Computed values

Within revPBE, IrSn4 (Ccce) (+1.5% biaxial strain in the (001) plane) is found to have a density of states within about 0.2 eV of the Fermi energy of 0.378 states/eV per atom.
PbSi7C8 (P3m1) was studied in DFT (LDA) (remark: doubtful: it includes the strain energy of another functional's geometry), where its heat of formation equals 0.08 eV/atom.
HfTiO4 (Pmmm) was studied in DFT (r2SCAN), where its unit-cell parameter a equals 3.098 Å, its b-axis lattice constant equals 6.649 Å, its length of lattice vector c equals 6.685 Å, its density ρ equals 7.002 g cm⁻³, its nearest-neighbor distance averaged over all atoms equals 2.001 Å and its min. O–1NN distance equals 1.964 Å. When HfTiO4 (Pbcn) is measured, the density is 7.21 g/cm³.
GdYN2 (P4/mmm) was studied in DFT-PBEsol, where its V/N equals 14.6 Å^3/atom.
Nb2SSe3 (P3m1) was studied in DFT-PBE, where its density of states within about 0.2 eV of the Fermi energy equals 0.908 states/eV per atom.
Tl2Y2S3O (Pm) was studied in DFT-PBE (remark: doubtful), where its electron effective mass equals 0.67 mₑ.
Cr3P (I-42m) (biaxially strained by -3% in the (110) plane) was studied in PW91, where its density of states within about 0.4 eV of the Fermi energy equals 0.961 states/eV per atom.
Within GFN1-xTB (tight binding), WS3 (Pm-3m) (under biaxial strain of +2.4% in the (111) plane, other dimensions fixed) (remark: without LO-TO splitting) is found to have a highest-frequency Γ mode without LO–TO splitting of 360 cm^-1.
SnWO5 (Pmn21) was studied in DFT-PBE, where its hole eff. mass (directional harmonic avg.) equals 2.493 mₑ.
Within DFT-PBEsol, HfMo2TiO8 (P2/m) is found to have a computed E_g of 0.00 eV.
Within DFT (r2SCAN), Cs2Sn2Cl3Br3 (Pmm2) (biaxially strained by +2.4% in the (001) plane) is found to have a distance from Br to its farthest first-shell neighbor of 3.143 Å and a (001) out-of-plane strain of -2.176 %.
gamma-Si3N4 (Fd-3m) (+0.5% biaxial strain in the (001) plane) was studied in GFN1-xTB (tight binding), where its V/N equals 9.1 Å^3/atom. Experiment gives unstrained Si3N4 (P63/m) a volume of 10.39 Å³/atom (200 K, diffraction).
Within DFT-PBEsol, AlB2-type YB2 (P6/mmm) (-3% uniaxial strain along [11-20]) is found to have a wavenumber of the lowest-lying optical phonon at the Brillouin zone centre (negative if imaginary) of 355.0 cm^-1.
Sr4Te3Se (Pm-3m) was studied in DFT-PBEsol, where its computed E_g equals 1.62 eV.
Within DFT (r2SCAN), TiNb3Mo2C3 (P3m1) is found to have a density of states within about 0.2 eV of the Fermi energy of 0.503 states/eV per atom.
Within DFT (LDA), HfGeO4 (Pc) is found to have a computed minimum direct band gap of 3.605 eV.